Calculated properties

NaSr₂LaTi₄O₁₂ (P4̄2m), (001) plane strained biaxially by +0.8%
functional: PET-OMat-S (machine-learned potential)
average volume per atom: 12 Å^3/atom

ordered Ga₁.₅Al₀.₅O₃ (Cm)
functional: DFT (PBE)
average volume per atom: 11 Å^3/atom

Zn₂SiGeSb₄ (Pc)
functional: DFT-LDA
E_f: 0.0 eV per atom

Eu₂Ir₄AlSi₄ (Cmcm)
functional: PBE+U
average volume per atom: 19 Å^3/atom

zinc-blende gallium(III) phosphide
functional: DFT (PBE)
theoretical lowest direct bandgap: 1.816 eV
lab value: smallest direct gap 2.77 eV (298 K, spectroscopic ellipsometry)

InGa3Al2As6 (P3m1), +1% biaxial strain in the (11-20) plane, other dimensions held
functional: HSE06@PBE
theoretical band gap Eg: 0.9 eV

layered hexagonal aluminium nitride (P6₃/mmc)
functional: HSE06@PBE
theoretical lowest direct bandgap: 4.510 eV
lab value: AlN (F-43m): smallest direct gap 5.93 eV (film, spectroscopic ellipsometry)

ordered Mo₀.₅W₀.₅O₃ (P4mm), -2.4% [110] uniaxial strain
functional: GLLB-SC
remark: doubtful: the cells may differ in a second way, such as a distortion that only some of them made, so their differences needn't come from the stated change
conduction-band effective mass: 0.38 m_0

Mn₅SbFe₂O₁₂ (Cm)
functional: PBE+U
E_f: -1.8 eV per atom

Ga₂BP₃ (Imm2), 10 GPa
functional: DFT (PBEsol)
theoretical lowest direct bandgap: 0.874 eV

Nb₃W₃C₅ (Cm)
functional: r2SCAN meta-GGA
shortest bond length from Nb to its first coordination sphere: 2.089 Å
longest Nb bond length in the first coordination shell: 2.277 Å

wurtzite magnesia, +1.6% [0001] uniaxial strain
functional: r2SCAN meta-GGA
elastic strain energy: 0.631 meV atom⁻¹
applied uniaxial stress (σ > 0 for tension): 1.185 GPa

ordered WSe₀.₅Te₁.₅ (P3m1), (0001) plane strained biaxially by -0.8%
functional: rev-vdW-DF2
strain perpendicular to the (0001) plane: 0.383 %

wurtzite indium(III) nitride
functional: RPBE
wavenumber of the lowest-lying optical phonon at the Brillouin zone centre (negative if imaginary): 84.21 1/cm

AgPO3 (Fd-3m)
functional: DFT (PBE)
average volume per atom: 10 Å^3/atom
lab value: AgPO3 (P21/c): volume 13.24 Å³/atom (293 K, diffraction)

RhIrAl₂ (P4/mmm), lattice parameters set to RhCoAl₂ values
functional: DFT (PBE)
avg. NN distance rNN: 2.533 Å
average distance from the Ir site to its 8 nearest neighbors: 2.551 Å

Sr₂TiSnO₆ (P4/mmm)
functional: DFT (PBEsol)
theoretical lowest direct bandgap: 3.033 eV

ScBa2BiO6 (Cmmm), on the lattice of ScPb2BiO6
functional: r2SCAN meta-GGA
avg. NN distance rNN: 2.225 Å
average distance from the Ba site to its 3 nearest neighbors: 2.822 Å

CaLi2ZrS4 (Pc)
functional: SevenNet-l3i5 (machine-learned potential)
average volume per atom: 20 Å^3/atom

MnPtPd₂Fe₄ (Pmmm)
functional: DFT (PBE)
average volume per atom: 14 Å^3/atom

RuNiAl2 (P4/mmm), +3% biaxial strain in the (001) plane
functional: DFT (PBE)
strain perpendicular to the (001) plane: -1.957 %

PdPt (P4/mmm), on the lattice of NiPt
functional: r2SCAN meta-GGA
D(E) averaged from about 0.2 eV below to about 0.2 eV above EF: 1.252 states/eV per atom
mean Fermi velocity ⟨vF⟩: 4.503 10⁵ m/s

HfTiN2 (P-6m2)
functional: DFT (PBEsol)
E_f: -1.9 eV per atom

ordered Sn₀.₅Ge₀.₅O (Cmc2₁), 3 GPa
functional: rev-vdW-DF2
conduction-band effective mass: 0.34 m_0